DFT results

Q: What does PBE0 give for ordered W0.5Mo0.5S2 (P-6m2) (-2% [11-20] uniaxial strain)?
A: The calculated lowest direct band-gap energy E_dir is 2.984 eV.
In the lab, unstrained W0.5Mo0.5S2 (alloy, P63/mmc) shows a smallest direct gap of 1.85 eV (photoluminescence).

Task: estimate the PBE result for CaGa4O7 (C2/c) (-3% uniaxial strain along [001], other dimensions held).
Answer: calculated lowest direct band-gap energy E_dir 2.537 eV

Q: What does HSE06@PBE give for LiNbO3 (lithium niobate) (Amm2)?
A: The calculated lowest direct band-gap energy E_dir is 5.195 eV.
Experimentally, LiNbO3 (R3c) has a smallest direct gap of 3.8 eV (single crystal, optical absorption).

Q: What does HSEsol give for YSc2InN4 (Pmm2) (biaxial ε∥ = +1.6%, (001) plane)?
A: The calculated lowest direct band-gap energy E_dir is 1.745 eV.

Q: What does HSE06@PBE give for GeSi5 (P3m1) (biaxial ε∥ = -2%, (0001) plane)?
A: The calculated lowest direct band-gap energy E_dir is 1.714 eV.

Task: estimate the GW (G0W0 from PBE) result for rutile (titanium dioxide).
Answer: calculated lowest direct band-gap energy E_dir 3.243 eV
Experimentally, it has a smallest direct gap of 3.2 eV (rutile).

Q: What does PBE give for ordered KSnAs0.5Sb0.5 (P3m1)?
A: The calculated lowest direct band-gap energy E_dir is 0.397 eV.

Q: What does HSE06@PBE give for ordered Ba0.5Sr0.5FCl (Imma) (-0.5% [010] uniaxial strain)?
A: The calculated lowest direct band-gap energy E_dir is 7.085 eV.

Task: estimate the GW (G0W0 from PBE) result for HfO2 (P42/nmc).
Answer: calculated lowest direct band-gap energy E_dir 6.416 eV
Experimentally, HfO2 (phase not stated) has a smallest direct gap of 5.9 eV.

Q: What does rSCAN give for wurtzite aluminum antimonide?
A: The calculated lowest direct band-gap energy E_dir is 1.297 eV.
In experiments on AlSb (phase not stated), the smallest direct gap is 2.3 eV (0 K, at zone centre).

Task: estimate the WC result for ReO3-type tungsten(VI) oxide (uniaxially strained by +1.6% along [001], zero transverse strain).
Answer: calculated lowest direct band-gap energy E_dir 1.451 eV
As measured, unstrained WO3 (P21/c) has a smallest direct gap of 3.5 eV (direct optical gap, photoelectrochemical).

Q: What does HSE06 give for ordered Ge0.5Si0.5P (P3m1) (at 2 gigapascals)?
A: The calculated lowest direct band-gap energy E_dir is 1.447 eV.

Task: estimate the PBEsol result for ScN (P63mc) (on the lattice of InN).
Answer: calculated lowest direct band-gap energy E_dir 2.859 eV
As measured, unstrained ScN (rock-salt, Fm-3m) has a smallest direct gap of 2.1 eV.

Q: What does r²SCAN give for Li2NbSbO6 (R3)?
A: The calculated lowest direct band-gap energy E_dir is 3.563 eV.

Task: estimate the PBE0@PBE result for Si2GeO6 (C222) (ε_biax = +3% in the (100) plane, all other strains zero).
Answer: calculated lowest direct band-gap energy E_dir 6.689 eV

Q: What does PBEsol give for LiNbO3-type magnesium metasilicate (+3% [0001] uniaxial strain)?
A: The calculated lowest direct band-gap energy E_dir is 4.650 eV.
As measured, unstrained MgSiO3 (enstatite, Pbca) has a band gap of 8.8 eV (300 K, normal-incidence specular reflectance).

Q: What does PBEsol give for Pb3HfZr2O9 (P3m1) (biaxial ε∥ = +1.5%, (0001) plane)?
A: The calculated lowest direct band-gap energy E_dir is 2.946 eV.

Task: estimate the revTPSS result for altaite (lead telluride) (+1.5% [001] uniaxial strain).
Answer: calculated lowest direct band-gap energy E_dir 0.842 eV
Measurements on unstrained PbTe (rocksalt, Fm-3m) find a smallest direct gap of 0.32 eV (300 K).

Task: estimate the LDA result for rock-salt NaBr (Fm-3m) (at 2 GPa).
Answer: calculated lowest direct band-gap energy E_dir 3.873 eV
In the lab, NaBr (Fm-3m) at ambient pressure shows a band gap of 7.1 eV.

Task: estimate the HSEsol result for Tl3SbCl6 (Fm-3m) (at 6 gigapascals).
Answer: calculated lowest direct band-gap energy E_dir 0.563 eV

Q: What does GW (G0W0 from PBEsol) give for BAlN2 (P-6m2)?
A: The calculated lowest direct band-gap energy E_dir is 4.203 eV.

Task: estimate the PBE result for CaTi2O5 (Pmmn) (at 15 gigapascals).
Answer: calculated lowest direct band-gap energy E_dir 2.054 eV

Q: What does LAK give for ordered In0.75Ga0.125Al0.125N (P3m1)?
A: The calculated lowest direct band-gap energy E_dir is 1.028 eV.

Task: estimate the r²SCAN result for ordered Mg0.5Cd0.5Si0.5Ge0.5O3 (R3).
Answer: calculated lowest direct band-gap energy E_dir 3.471 eV